DFT results

Q: What does rVV10 give for S2 Se4 Sn1 Zr2 (space group P3m1) (uniaxial strain ∥ [11-20]: +1.2%)?
A: The cell volume per atom is 25.5 Å³ per atom.

Task: estimate the r2SCAN+D3(BJ) result for O6 Pt1 Sr1 Te1 (space group P312) (under biaxial strain of -3% in the (0001) plane).
Answer: cell volume per atom 13.7 Å³ per atom

Task: estimate the r2SCAN+rVV10 result for Ba1 F1 Mn1 P1 (space group P4/nmm).
Answer: cell volume per atom 21.0 Å³ per atom
As measured, Ba1 F1 Mn1 P1 (P4/nmm) has a volume of 20.75 Å³/atom (293 K, diffraction).

Task: estimate the HSE06 result for As1 K1 Na2 (space group Fm-3m).
Answer: cell volume per atom 24.9 Å³ per atom

Q: What does PBEsol give for Br4 I2 In1 Tl1 Zn1 (space group C2)?
A: The cell volume per atom is 34.1 Å³ per atom.

Task: estimate the PBEsol result for HfZrZnIn (space group I4/mmm) (at 5 GPa).
Answer: cell volume per atom 18.5 Å³ per atom

Task: estimate the r²SCAN result for As2 B3 Sb1 (space group Imm2).
Answer: cell volume per atom 15.1 Å³ per atom

Q: What does HISS give for Au1 Ga1 In1 Ti1 (space group Pmmm)?
A: The cell volume per atom is 17.4 Å³ per atom.

Q: What does r²SCAN give for Si3 Sn1 (space group Cm)?
A: The cell volume per atom is 23.4 Å³ per atom.

Task: estimate the r²SCAN result for Al1 Ga1 In2 O6 (space group P-6m2) (under biaxial strain of +0.8% in the (0001) plane).
Answer: cell volume per atom 11.3 Å³ per atom

Task: estimate the MACE-MPA-0 (machine-learned potential) result for Pd5 Si4 Ti1 (space group P4/mmm).
Answer: cell volume per atom 14.3 Å³ per atom

Q: What does r²SCAN give for Nb2 Pt1 Ta2 (space group Cm)?
A: The cell volume per atom is 17.3 Å³ per atom.

Q: What does PBEsol give for Pd1 Pt2 Rh1 (space group P4/mmm)?
A: The cell volume per atom is 14.5 Å³ per atom.

Q: What does r2SCAN+D4 give for Be1 Cu2 S4 Si1 (space group I-42m)?
A: The cell volume per atom is 16.4 Å³ per atom.

Q: What does LDA give for Al4 Ga1 Sb5 (space group I-4m2)?
A: The cell volume per atom is 28.3 Å³ per atom.

Task: estimate the r²SCAN result for TiVCo2Bi2 (space group P-4m2) (remark: doubtful).
Answer: cell volume per atom 17.9 Å³ per atom